Computed values

| Crystal | Symmetry | System | Theory | Remark | Result | experiment |
|---|---|---|---|---|---|---|
| BeBCN3 | Cmc21 | - | DFT-r2SCAN | - | magnetic moment 0.00 μB/atom | - |
| AlBiSiO5 | P-1 | - | DFT-PBE | - | computed least direct gap 3.07 eV | - |
| LiH5TeO6 | P1 | - | DFT-r2SCAN | - | magnetic moment 0.00 μB/atom | - |
| RuReCl6 | P-31m | - | r²SCAN+rVV10 | - | computed band gap 0.44 eV | - |
| PbSe2F10 | P-4m2 | - | DFT-r2SCAN | - | magnetic moment 0.00 μB/atom | - |
| ZnSc6SiO2 | Fm-3m | - | DFT-r2SCAN | - | bulk modulus 115 GPa | - |
| LuNaRb2F6 | Fm-3m | - | DFT-PBE | - | volume 17.9 Å³/atom | - |
| MoNbTi | P3m1 | - | DFT-r2SCAN | - | density 7.85 g/cm³; energy above competing phases -12 meV/atom; cohesive energy 5.66 eV/atom; states at Fermi level 1.11 per eV per atom | - |
| Au3CeLa2Te3 | P-62m | - | DFT-PBE | - | magnetic moment 0.00 μB/atom | - |
| NaP | P21/c | - | DFT-r2SCAN | - | volume 20.7 Å³/atom | NaP (P212121): volume = 21.60 Å³/atom (diffraction) |
| UY2Ba3O9 | P63/mmc | compare: mixture | PBEsol against the same mixture | - | energy in PBEsol above the mixture of its competing phases 68 meV per atom | - |
| Ta2OsB2 | P4/mbm | - | DFT-PBE | - | magnetic moment 0.00 μB/atom | - |
| V2NaHS2 | P4/mmm | - | r²SCAN+rVV10 | - | volume 15.8 Å³/atom | - |
| AlHgLaTe4 | I222 | - | DFT-r2SCAN | - | magnetic moment 0.00 μB/atom | - |
| Ti2MnCl6 | P-31m | - | r²SCAN+U | - | volume 24.4 Å³/atom | - |
| Sn5Ag4Mg3 | P-43m | - | DFT-PBE | - | volume 24.1 Å³/atom | - |
| NiReO4 | P21/c | - | DFT-r2SCAN | - | magnetic moment 0.22 μB/atom | - |
| YB2C2 | P4/mbm | wavelength: 633, thickness: 10 | DFT-r2SCAN | - | redness a* 16; yellowness b* 8; chroma C* 18; share of sunlight that a flat surface absorbs 48 %; transmittance of daylight through a film 10 nm thick 65 %; width of the hyperbolic range of photon energy 0.13 eV | - |
| RuPdF6 | R-3 | - | r²SCAN+rVV10 | - | largest atomic moment 1.33 μB; magnetisation 0.00 T | - |
| Hg3Tl4O4 | P2/m | - | Slack's formula on r²SCAN's elastic constants | - | lattice thermal conductivity at 300 K by Slack's formula 0.3 W/(m K) | - |
| Suzuki phase CdNa6Cl8 | - | - | DFT-r2SCAN | - | bulk modulus 23 GPa | - |
| Cs2LiScBr6 | Fm-3m | compare: structure | PBEsol against the same structure | - | energy in PBEsol above the lower structure in its try's report 8 meV per atom | - |
| Fe3Ba2NaO7 | R3 | - | DFT-r2SCAN | - | formation energy -2.07 eV/atom | - |
| Cd2IrBa | Cmcm | - | DFT-r2SCAN | - | computed band gap 0.00 eV | - |
| Sr2TaVO6 | C2/m | - | r²SCAN+U | - | largest atomic moment 1.48 μB; magnetisation 0.00 T; lead of parallel spins over the best other order -9 meV per magnetic atom | - |
| YKCs2Br6 | Fm-3m | - | r²SCAN0 | - | computed least direct gap 6.59 eV; density 3.57 g/cm³; energy above competing phases 15 meV/atom | - |
| AlAgCs2C6 | Imm2 | - | DFT-r2SCAN | - | density 2.92 g/cm³; energy above competing phases 401 meV/atom; cohesive energy 5.04 eV/atom | - |
| CuCaLiF6 | P-31c | - | DFT-r2SCAN | the magnetic order is undecided | magnetic moment 0.22 μB/atom | - |
| In2Rh3S2 | R-3m | - | DFT-r2SCAN | - | magnetic moment 0.00 μB/atom | - |
| TlK6P3 | P1 | - | r²SCAN+rVV10 | - | density 2.75 g/cm³; energy above competing phases 57 meV/atom; cohesive energy 2.21 eV/atom | - |
| EuPbTe2 | P4/mmm | - | r²SCAN+rVV10 | - | density 7.37 g/cm³; energy above competing phases 5 meV/atom; cohesive energy 3.85 eV/atom | - |
| PtNi3Si2 | P-62m | no spin | DFT-r2SCAN | - | shear modulus 61 GPa; Young's modulus 168 GPa | - |